ZrS₂ (space group P3̄m1) | PBE+D3(BJ) | calculated band-gap energy: 0.65 eV; vs measured: band gap = 1.82 eV
BaSrHfSnO₆ (space group Pmmm), uniaxially strained by +0.8% along [010] | DFT-LDA | calculated band-gap energy: 3.18 eV
Hf2Zr3O10 (space group R-3m), at 6 GPa | DFT-LDA | calculated band-gap energy: 3.45 eV
double perovskite Ba2ScNbO6 (space group Fm-3m) | r²SCAN | calculated band-gap energy: 3.27 eV
TiSnS4 (space group I-4m2), at 1.5 GPa | HSE | calculated band-gap energy: 1.30 eV
Au₂Na (space group Fd3̄m), uniaxially strained by +1.5% along [110] | GGA-PBE | calculated band-gap energy: 0.00 eV
ordered Mg₀.₅Zn₀.₅O (space group R3m), at 4 GPa | HSE06@PBE | calculated band-gap energy: 3.56 eV; vs measured: Mg0.5Zn0.5O (alloy): band gap = 4.5 eV (film, metastable solid solution)
Nb₃Se₄, nanosheet | rSCAN | calculated band-gap energy: 0.00 eV
PbSnSSe (space group P6̄m2) | HSE | calculated band-gap energy: 0.59 eV
diamond cubic Si | DFT-LDA | calculated band-gap energy: 0.52 eV; vs measured: band gap = 1.1 eV (diamond structure, 0 K)
LaBi₃O₈ (space group Cm) | DFT-LDA | calculated band-gap energy: 0.70 eV
TaO₂H (space group P4/mmm) | GGA-PBEsol | calculated band-gap energy: 1.29 eV
MAX-phase Mo₂GaC, +1.5% biaxial strain in (0001), no Poisson relaxation | GGA-PBE | calculated band-gap energy: 0.00 eV; vs measured: unstrained Mo2GaC (MAX phase, P63/mmc): band gap = 0 eV (a metal, no gap)
BaAg₂TiSe₄ (space group I222), under biaxial strain of +1% in the (001) plane | GGA-PBEsol (remark: doubtful: the gap is so narrow that the bands may be crossed or inverted) | calculated band-gap energy: 0.05 eV
La3Al (space group Pm-3m) | GGA-PBE | calculated band-gap energy: 0.00 eV; vs measured: band gap = 0 eV (a metal, no gap)
Al₂GaP₃ (space group Cc) | HSE | calculated band-gap energy: 2.31 eV